Simulation summary

With PBEsol+D3, we obtain for orthorhombic SiSe<sub>2</sub> in Ibam, No. 72 (+1.5% biaxial strain in the (001) plane) (remark: doubtful: it relaxed to a cell whose proportions differ from the given one's by over 8%) a calculated bandgap energy of 1.44 eV. In experiments on unstrained SiSe2 (phase not stated), the band gap is 2.4 eV.

Calculations on hexagonal Ni<sub>3</sub>Si<sub>2</sub> in P-6m2, No. 187 with WC yield a calculated bandgap energy of 0.00 eV.

With GFN1-xTB (tight binding), we obtain for orthorhombic ordered WS<sub>0.5</sub>Se<sub>1.5</sub> in Pmn2<sub>1</sub>, No. 31 a calculated bandgap energy of 1.45 eV.

With HSE06@PBE, we obtain for tetragonal Na<sub>3</sub>PS<sub>4</sub> in P-42<sub>1</sub>c, No. 114 a calculated bandgap energy of 3.21 eV. In experiments on Na3PS4 (P-421c), the band gap is 4.05 eV (powder, UV-vis diffuse reflectance).

Calculations on monoclinic Al<sub>2</sub>GaBN<sub>4</sub> in Pm, No. 6 with revPBE+D3(BJ) yield a calculated bandgap energy of 3.21 eV.

Calculations on monoclinic Nb<sub>7</sub>Zr in P2/m, No. 10 (-0.75% biaxial strain in the (100) plane) with DFT-PBEsol yield a calculated bandgap energy of 0.00 eV.

With DFT-PBEsol, we obtain for monoclinic CuSc<sub>2</sub>KO<sub>4</sub> in C2/m, No. 12 (at 2 GPa) a calculated bandgap energy of 2.66 eV.

With r2SCAN0, we obtain for MgZnTe2 in P-4m2 a calculated bandgap energy of 3.50 eV.

With HSE06@PBE, we obtain for monoclinic Al<sub>2</sub>GaN<sub>3</sub> in Cm, No. 8 (Cm order with 44% unlike pairs) a calculated bandgap energy of 4.68 eV. Experimentally, Al2GaN3 (alloy, P63mc) has a band gap of 4.87 eV (film, optical transmittance and reflectance).

Calculations on cubic CsBr in F-43m, No. 216 with PBE+D4+SOC yield a calculated bandgap energy of 3.92 eV. Measurements on CsBr (Pm-3m) find a band gap of 7.3 eV.

With HSEsol, we obtain for HfZrTi2O8 in Pm (+1.6% biaxial strain in the (001) plane) a calculated bandgap energy of 4.72 eV.

With GFN1-xTB (tight binding), we obtain for hexagonal BN (+0.75% biaxial strain in the (0001) plane) a calculated bandgap energy of 3.28 eV. When unstrained BN (hexagonal (α-BN), P63/mmc) is measured, the band gap is 6.0 eV (approximate).

Calculations on monoclinic Zr<sub>3</sub>Hf<sub>3</sub>N<sub>4</sub>O<sub>6</sub> in Cm, No. 8 (+3% uniaxial strain along [010]) with HSE06@PBE yield a calculated bandgap energy of 4.30 eV.

Calculations on tetragonal TaTiSr<sub>2</sub>Se<sub>6</sub> in P4/mmm, No. 123 with DFT-PBE yield a calculated bandgap energy of 0.00 eV.

With HSE06@PBE, we obtain for trigonal YGaO<sub>3</sub> in P3m1, No. 156 a calculated bandgap energy of 2.93 eV.

With PBE+D3(BJ), we obtain for orthorhombic PbSrAsI in Pmm2, No. 25 a calculated bandgap energy of 0.19 eV.

Calculations on PbGe7 in P3m1 (at 2 GPa) with DFT-r2SCAN yield a calculated bandgap energy of 0.00 eV.

With DFT-PBEsol, we obtain for AgAu5AlSn in R3m a calculated bandgap energy of 0.00 eV.

With AM05, we obtain for monoclinic NbLaSn<sub>2</sub>O<sub>6</sub> in C2/m, No. 12 a calculated bandgap energy of 1.63 eV.

Calculations on trigonal AlGa<sub>3</sub>In<sub>2</sub>Sb<sub>6</sub> in P3m1, No. 156 (+0.5% biaxial strain in the (0001) plane) with rSCAN yield a calculated bandgap energy of 0.00 eV.

With DFT-PBEsol, we obtain for cubic ScAlO<sub>3</sub> in Pm-3m, No. 221 a calculated bandgap energy of 1.43 eV.

Calculations on rhombohedral Nb<sub>2</sub>ZrHf<sub>2</sub>N<sub>5</sub> in R-3m, No. 166 with DFT-PBE yield a calculated bandgap energy of 0.00 eV.

With HSE06@PBE, we obtain for M'-type TaYO<sub>4</sub> (at 15 GPa) a calculated bandgap energy of 5.94 eV. As measured, TaYO4 (P2/c) has an optical gap of 5.1 eV (at an unstated temperature, from absorption and luminescence, on a powder).

With rSCAN, we obtain for monoclinic ZrHfBr<sub>4</sub>Cl<sub>4</sub> in P2, No. 3 (-1.5% uniaxial strain along [100]) a calculated bandgap energy of 3.24 eV.

With DFT-PBE, we obtain for tetragonal Hf<sub>2</sub>CaSrO<sub>6</sub> in P4/mmm, No. 123 (at 6 GPa) a calculated bandgap energy of 3.77 eV.

Calculations on orthorhombic Al<sub>4</sub>PtCo<sub>2</sub>Ru in Cmmm, No. 65 (-1% biaxial strain in the (001) plane) with DFT (LDA) yield a calculated bandgap energy of 0.00 eV.

With DFT-r2SCAN, we obtain for Ba4AlFeNb2O12 in Amm2 (+3% uniaxial strain along [010]) a calculated bandgap energy of 0.87 eV.

Calculations on rhombohedral ordered In<sub>0.5</sub>Al<sub>0.5</sub>Sb in R3m, No. 160 (-3% uniaxial strain along [0001], other dimensions held) with PBE0@PBE yield a calculated bandgap energy of 1.54 eV.

With r2SCAN+rVV10, we obtain for ScNbSn4 in I422 (+1.5% biaxial strain in the (110) plane) a calculated bandgap energy of 0.00 eV.

With DFT-r2SCAN, we obtain for tetragonal BiCuOTe in P4/nmm, No. 129 (-1% biaxial strain in the (100) plane) (remark: doubtful: the gap is so narrow that the bands may be crossed or inverted) a calculated bandgap energy of 0.06 eV. In experiments on unstrained BiCuOTe (P4/nmm), the band gap is 0.4 eV (approximate value).

With DFT-HSE06, we obtain for trigonal NbTiCrN<sub>3</sub> in P-3m1, No. 164 a calculated bandgap energy of 0.00 eV.

Calculations on tetragonal ordered AlP<sub>0.5</sub>As<sub>0.5</sub> in P-4m2, No. 115 with DFT-HSE06 yield a calculated bandgap energy of 2.27 eV.